{"formula": "sodium orthoantimonate", "sg": "P-43n", "xc": "r²SCAN", "volume [Å³/atom]": 14.9, "experiment": "Na3SbO4 (P2/c): volume 12.21 Å³/atom (diffraction)"}
{"formula": "copper indium diselenide", "sg": "R-3m", "xc": "HISS", "volume [Å³/atom]": 20.4, "experiment": "CuInSe2 (I-42d): volume 24.30 Å³/atom (293 K, diffraction)"}